Au1 Ir1 S2 [R-3m], under uniaxial strain of -1% in the [0001] direction; PET-OMAD-S+D3(BJ) (machine-learned potential); E(ε) − E(0) 1.497 meV per atom; tension-positive uniaxial stress -2.607 GPa
TaNb2Ru3Ni3Cu3 [P-1]; HSE06 hybrid DFT; average volume per atom 13.1 Å³ per atom
rock-salt ZrC [Fm-3m]; DFT (PBEsol); c$_{44}$ 155.6 GPa; ν$_{VRH}$ 0.209; isotropic aggregate V$_P$ 8.312 km/s; polycrystalline transverse sound velocity 5.043 km/s; elastic Debye temperature θ$_D$ 710.3 K [measured: C44 159.3 GPa (cubic, single crystal, 298 K), Poisson's ratio 0.2 (face-centred cubic), longitudinal speed of sound 8.24 km/s (298 K), Debye temperature 617 K (NaCl type, 298 K, diffraction, X-ray Debye-Waller factors)]
Al1 Nb1 O4 [Pnc2]; PET-OMAD-S (machine-learned potential); bulk modulus B$_0$ 197 GPa
perovskite KZnF3 [Pm-3m]; WC; computed bandgap 3.75 eV
C1 Ti1 [P-6m2]; PET-OMat-S (machine-learned potential) (remark: without LO-TO splitting); highest Γ-point phonon frequency 414 cm^-1
Ba1 In2 Se3 Te1 [C2]; DFT (PBEsol); average volume per atom 31.8 Å³ per atom
C1 Hf2 N1 Ta2 [Cmmm]; r2SCAN meta-GGA; density of states within about 0.2 eV of the Fermi energy 0.402 states/eV per atom; Drude ħω_p (rms average over x, y and z) 4.400 eV; product of resistivity and electron mean free path, averaged over directions 13.77 10⁻¹⁶ Ω m²
Ga1 Hf1 Zr1 [P4/nmm]; MACE-MPA-0 (machine-learned potential); c$_{44}$ 30.45 GPa; ν$_{VRH}$ 0.337; isotropic aggregate V$_P$ 3.781 km/s; polycrystalline transverse sound velocity 1.873 km/s; elastic Debye temperature θ$_D$ 228.7 K
SiBr4 [I-42m]; M06-SX; computed min. direct gap 6.155 eV
Cd1 Pb4 S3 Se2 [I4mm], +1.5% isotropic strain within the (110) plane; DFT (PBEsol); average volume per atom 26.3 Å³ per atom
As2 La3 Te1 [Immm]; DFT (PBEsol) (remark: without LO-TO splitting); highest Γ-point phonon frequency 176 cm^-1
Br5 Cl1 Cs2 Li4 [I-42m], at 1 GPa; DFT-LDA (remark: without LO-TO splitting); highest Γ-point phonon frequency 447 cm^-1
Ge5 S1 Se3 Te1 [I4mm]; vdW-DF-cx; computed min. direct gap 0.448 eV
Cd2 Hg2 Se5 Zn1 [R3m]; r2SCAN0; computed bandgap 1.45 eV
S3 Se7 Sn1 W4 [P3m1], using the SnPt$_4$S$_3$Se$_7$ cell parameters; HSE06 hybrid DFT; computed bandgap 0.00 eV
Ba4RhAsBrCl [P2/m], +2% uniaxial strain along [010], other dimensions held; HSE06 hybrid DFT; computed bandgap 1.23 eV
Cs2 F6 Ti1 [Fm-3m]; r2SCAN meta-GGA; E$_{onset}$ (α = 10 μm⁻¹) 5.809 eV; reflectance at 589 nm 4.922 %; refractive index at 589 nm 1.570; Im(ñ) at 589 nm 0.000; refractive index at 193 nm 0.764; Im(ñ) at 193 nm 1.227
Bi1 Br1 S1 [P3m1]; HSE06+D3(BJ); computed min. direct gap 2.385 eV [measured: Bi1 Br1 S1 (Pnma): smallest direct gap 2.25 eV (nanostructure, optical absorption)]
Pb5 Se4 Te1 [R-3m], +2% isotropic strain within the (0001) plane; HSE06 hybrid DFT; out-of-plane strain normal to (0001) -2.021 %
Pd1 Sn1 Ti1 [F-43m], using the HfPdSn cell parameters; PET-MAD-S 1.6 (machine-learned potential); lowest optical phonon frequency at Γ (imaginary shown as negative) 167.3 cm^-1
In3BN2P2 [P-4m2], -0.75% biaxial strain in the (001) plane; DFT-LDA; density of states within about 0.2 eV of the Fermi energy 0.129 states/eV per atom
Pb4 S5 Sn1 [C2/m]; DFT-LDA; ΔH$_f$ -0.59 eV per atom
P2 Si1 Sn1 [I-42d]; DFT (PBEsol); density of states within about 0.2 eV of the Fermi energy 0.125 states/eV per atom
Na1 Te1 [P-1]; r2SCAN meta-GGA; lowest optical phonon frequency at Γ (imaginary shown as negative) 64.58 cm^-1
S3 Se2 Sn5 [Immm]; r2SCAN meta-GGA; computed bandgap 0.00 eV [measured: SnS0.60Se0.40 (alloy, Pnma): band gap 1.13 eV (nanostructure, diffuse reflectance)]
C2 Ta1 Ti1 V1 [C2]; vdW-DF-cx; average volume per atom 11.9 Å³ per atom
Bi1 Cu3 Se4 [P-43m]; PET-OMat-S (machine-learned potential); isotropic aggregate V$_P$ 3.415 km/s; polycrystalline transverse sound velocity 1.309 km/s; elastic Debye temperature θ$_D$ 153.4 K
Sr2Fe2OS2H2 [I4/mmm], on the lattice of Sr2Fe2OS2F2; TM; density of states within about 0.2 eV of the Fermi energy 0.394 states/eV per atom; spin polarization near E$_F$ -24.60 %; largest local magnetic moment (spin contribution) 3.367 μ_B
Mg2 O5 Zn3 [I-4m2]; DFT (PBEsol); static k value 8.0
rock-salt YAs; DFT-LDA; average volume per atom 23.2 Å³ per atom [measured: volume 24.21 Å³/atom (diffraction)]
Cd8 Cu1 Pt3 [Pm-3m]; DFT (PBEsol); density of states within about 0.4 eV of the Fermi energy 0.369 states/eV per atom; Voigt–Reuss–Hill shear modulus 12.28 GPa; polycrystalline Young's modulus (Hill) 35.19 GPa; frequency of the highest optical mode at Γ in the computed cell 167.5 cm^-1; mixing energy relative to PtCd$_2$ and CuCd$_2$ in the Fm-3m structure 6.610 meV per atom; ν$_{VRH}$ 0.433